{"compound": "trigonal Al₂GaSc₃N₆", "space_group": "P3m1", "system": "phosphorus incorporated on the nitrogen sublattice (site 6 of 6), substitution level 1/18", "method": "DFT (r2SCAN)", "calculated largest gap near EF [eV]": 2.885, "calculated gap between the highest occupied and lowest unoccupied levels [eV]": 2.885}
{"compound": "Cu2CdSnS3Se", "space_group": "Cm", "system": "neutral S vacancy (site 1 of 2), 32-atom cell", "method": "HISS", "calculated largest gap near EF [eV]": 1.620, "calculated gap between the highest occupied and lowest unoccupied levels [eV]": 1.620}
{"compound": "orthorhombic GaNaBr₄", "space_group": "Pnma", "system": "neutral gallium-on-sodium antisite, 24-site supercell", "method": "DFT (PBEsol)", "calculated largest gap near EF [eV]": 2.836, "calculated gap between the highest occupied and lowest unoccupied levels [eV]": 2.836}
{"compound": "Ga2O3", "space_group": "P63/mmc", "experiment": "Ga2O3 (β, monoclinic): band gap 4.8 eV (approximate)", "method": "hybrid DFT (HSE06)", "calculated largest gap near EF [eV]": 3.942, "calculated gap between the highest occupied and lowest unoccupied levels [eV]": 3.942}
{"compound": "Zn3Si3WO12", "space_group": "R3", "system": "Hg substituting for Zn, 1 in 6", "method": "DFT (PBEsol)", "calculated largest gap near EF [eV]": 2.994, "calculated gap between the highest occupied and lowest unoccupied levels [eV]": 2.994}
{"compound": "hexagonal AlCaAsO", "space_group": "P6₃mc", "system": "neutral interstitial argon, 32-site supercell", "method": "hybrid DFT (HSE06)", "calculated largest gap near EF [eV]": 2.687, "calculated gap between the highest occupied and lowest unoccupied levels [eV]": 2.687}
{"compound": "triclinic Pb₇S₂Te₅", "space_group": "P-1", "system": "indium incorporated on the lead sublattice (next to 3 S and 3 Te), substitution level 1/14", "method": "hybrid DFT (HSE06)", "calculated largest gap near EF [eV]": 0.462, "calculated gap between the highest occupied and lowest unoccupied levels [eV]": 0.000}
{"compound": "monoclinic Ta₂Zn₃O₈", "space_group": "C2/c", "system": "sulfur incorporated on the oxygen sublattice (site 4 of 4), substitution level 1/16", "experiment": "undoped Ta2Zn3O8 (C2/c): band gap 4.5 eV (powder, UV-Vis diffuse reflectance)", "method": "HISS", "calculated largest gap near EF [eV]": 4.768, "calculated gap between the highest occupied and lowest unoccupied levels [eV]": 4.768}